DFT results

VSeTe, sheet, +0.5% biaxial strain in its plane
functional: PBE
computed electronic band gap: 0.2 eV

Ga₄Fe₂WNbGe₄ (space group No. 121)
functional: PBE
remark: not the ground state
electronic DOS in a window of about ±0.4 eV centered on the Fermi energy: 0.570 states/eV per atom
spin polarization around the Fermi energy: -13.45 %
largest atomic spin magnetic moment: 1.695 Bohr magnetons

alpha-cristobalite SiO₂ (space group No. 92)
functional: HSE06@PBE
computed electronic band gap: 7.3 eV
expt.: SiO2 (P3221): optical gap 9.65 eV (low-loss EELS onset)

wurtzite AlN, using the GaN cell parameters
functional: PET-MAD-S 1.6 (machine-learned potential)
min. optical phonon freq. at Γ (imag. as negative): 245.1 1/cm

La2NiAlO6 (space group P4/mmm)
functional: PBEsol
remark: doubtful
magnetization M: 0.0 μ_B/atom

VSi₃C₄ (space group No. 156)
functional: LDA
magnetization M: 0.0 μ_B/atom

ZrTaC2 (space group P4/mmm)
functional: revPBE
volume per atom: 12 Å³/atom

TiZrSi₄ (space group No. 22), P = 2.5 GPa
functional: PBE
volume per atom: 15 Å³/atom

NiCoMn (space group No. 156), +3% biaxial strain in (0001), no Poisson relaxation
functional: r2SCAN
remark: doubtful
magnetization M: 1.9 μ_B/atom

Bi₄GeTe₇ (space group No. 164)
functional: rev-vdW-DF2
heat of formation: -0.2 eV atom⁻¹
expt.: formation enthalpy -191 kJ/mol (quantitative DTA)

wurtzite CdS (space group P63mc), -2.4% uniaxial strain along [11-20], other dimensions held
functional: PBE0
computed electronic band gap: 2.7 eV
expt.: unstrained CdS (P63mc): band gap 2.5 eV

AgK₂SbBr₆ (space group No. 225), P = 1 GPa
functional: SevenNet-l3i5 (machine-learned potential)
volume per atom: 34 Å³/atom

TiSeS, nanosheet
functional: PBE
work function Φ: 5.5 eV

Zn₅HgSe₆ (space group No. 6), -1% biaxial strain parallel to (001)
functional: PBEsol
orientationally averaged effective hole mass (harmonic average): 0.180 m0
energy relative to the unstrained structure: 1.919 meV atom⁻¹
mean in-plane normal stress in the tension-positive convention: -1.216 GPa

WV₂RuO₁₀ (space group No. 31), +2% biaxial strain parallel to (001)
functional: r2SCAN
energy relative to the unstrained structure: 5.306 meV atom⁻¹
mean in-plane normal stress in the tension-positive convention: 2.730 GPa

TiSnSr₂O₆ (space group No. 123)
functional: LAK
remark: doubtful: it includes the strain energy of another functional's geometry
heat of formation: -3.0 eV atom⁻¹

Ge₄Bi₃SbTe₁₀ (space group No. 6)
functional: r2SCAN
a: 9.768 Å
lattice parameter b: 6.049 Å
length of lattice vector c: 10.14 Å
crystallographic density D_x: 6.421 g cm⁻³
average nearest-neighbour interatomic distance: 2.844 Å
∠(a, c) of the conventional cell: 92.44 °

AlGaIn₂P₄ (space group No. 25)
functional: PBEsol
crystallographic density D_x: 4.118 g cm⁻³
average nearest-neighbour interatomic distance: 2.417 Å
a: 4.000 Å
lattice parameter b: 8.001 Å
length of lattice vector c: 5.673 Å
mean P-site bond distance (CN = 4): 2.454 Å

trigonal Ge₂Sb₂Te₅, P = 4.5 GPa
functional: rev-vdW-DF2
a: 4.168 Å
length of lattice vector c: 16.50 Å
crystallographic density D_x: 6.866 g cm⁻³
average nearest-neighbour interatomic distance: 2.939 Å
min. Te–1NN distance: 2.908 Å
longest Te–neighbour distance in the first coordination sphere: 3.119 Å
expt.: Ge2Sb2Te5 (trigonal, P-3m1) at ambient pressure: a = 4.226, c = 17.281 Å (single crystal), density 6.441 g/cm³ (X-ray density)

SnInO₃Br (space group No. 47), +1.6% biaxial strain parallel to (001)
functional: PBEsol
remark: doubtful
electronic DOS in a window of about ±0.2 eV centered on the Fermi energy: 0.146 states/eV per atom

AlIn₂N₃ (space group No. 36)
functional: PBE
longest In–neighbour distance in the first coordination sphere: 2.214 Å

TiO₂ (anatase), +1.2% biaxial strain parallel to (001)
functional: GFN1-xTB (tight binding)
energy relative to the unstrained structure: 1.920 meV atom⁻¹
mean in-plane normal stress in the tension-positive convention: 2.506 GPa

CuInF4 (space group C2/m), -2.4% biaxial strain in the (001) plane
functional: PET-OMat-S+D3(BJ) (machine-learned potential)
volume per atom: 14 Å³/atom

Ti₂MgSrO₆ (space group No. 107)
functional: PBE
volume per atom: 13 Å³/atom